Formula & Symmetry & System & Functional & Remark & Result & experimental value \\
\hline
Ba4Hf3ZrO10S2 & P4mm & +1% biaxial strain in the (001) plane & HSE06@PBE & - & computed minimum direct band gap 3.508 eV & - \\
open-framework Si (Si24) & Cmcm & -1.5% biaxial strain in the (100) plane & GFN1-xTB (tight binding) & - & harmonic mean of the directional hole effective masses 0.449 m_e; E_strain 5.229 meV/atom; average in-plane stress (tensile positive) -2.381 GPa & unstrained Si (phase not stated): hole mass 0.16 m_e (smallest effective mass) \\
Pb₃HfTi₂O₉ & P4/mmm & - & hybrid DFT (HSE06) & doubtful: the step to a band edge, which was taken from another method's bands, may not hold here & computed band-gap energy 2.99 eV & - \\
In₂GaSb₃ & I4̄m2 & - & PET-OMat-S (machine-learned potential) & - & stiffness matrix element C44 26.62 GPa; ν_VRH 0.277; hardness (Vickers, empirical estimate) 2.932 GPa; longitudinal sound velocity vl (polycrystalline) 3.428 km s⁻¹; polycrystalline shear wave velocity 1.903 km s⁻¹; Debye temperature ΘD from the average sound velocity 194.2 K & - \\
C & Fd-3m & +1% biaxial strain in the (110) plane & PET-OMat-S+D3(BJ) (machine-learned potential) & without LO-TO splitting & highest Γ-point phonon frequency 1256 1/cm & unstrained C (diamond, Fd-3m): highest zone-centre phonon 1332 cm⁻¹ (single crystal, T2g, Raman) \\
alpha-MgCl₂ & R3̄m & external pressure of 2 GPa & GW (G₀W₀@PBE) & - & computed band-gap energy 8.13 eV & MgCl2 (R-3m) at ambient pressure: band gap 7.5 eV (estimated from Cl K X-ray emission and absorption spectra) \\
Sn5Ge2Si3 & R3m & +1.5% uniaxial strain along [0001] & PET-MAD-S 1.6 (machine-learned potential) & - & V/N 28.2 Å³/atom & - \\
wurtzite AlSb & - & (112̄0) biaxial strain, ε = +1% & DFT (PBE) & - & lattice parameter a 4.421 Å; unit-cell edge length c 7.304 Å; ρ_calc 4.027 g/cc; avg. NN distance rNN 2.703 Å; d_min(Al–first shell) 2.703 Å; longest Al–neighbour distance in the first coordination sphere 2.726 Å & unstrained AlSb (F-43m): density 4.26 g/cm³ (300 K) \\
ZrHf₅N₆ & C2/m & - & DFT (PBEsol) & - & electronic DOS in a window of about ±0.4 eV centered on the Fermi energy 0.294 states/eV per atom & - \\
TiRu₂NbO₈ & Cmmm & - & DFT (r2SCAN) & - & V/N 10.9 Å³/atom & - \\
RuIr4Co3 & P2 & +6.75% shear strain between [001] and [010] & DFT (PBE) & - & electronic DOS in a window of about ±0.2 eV centered on the Fermi energy 1.383 states/eV per atom; near-EF spin polarization -2.46 %; maximum local spin moment 1.455 Bohr magnetons & - \\
Mg2TiGeO6 & R3 & +1% uniaxial strain along [0001], other dimensions held & DFT (LDA) & - & harmonic mean of the directional hole effective masses 1.465 m_e; E_strain 0.716 meV/atom; axial stress under uniaxial loading (tensile positive) 2.872 GPa & - \\